formula; space group; system; theory; result; observed
cotunnite hafnium dioxide; Pnma; uniaxial strain ε = +1% along [010]; WC; calculated Eg (direct) 3.448 eV; unstrained HfO2 (monoclinic, P21/c): smallest direct gap 5.61 eV (powder, 300 K, diffuse reflectance)
IrRhSn4; P4/mmm; -; r²SCAN; "a-axis length 4.502 Å; c lattice constant 6.352 Å; mass density 9.930 g/cm³; nearest-neighbor distance averaged over all atoms 2.753 Å"; -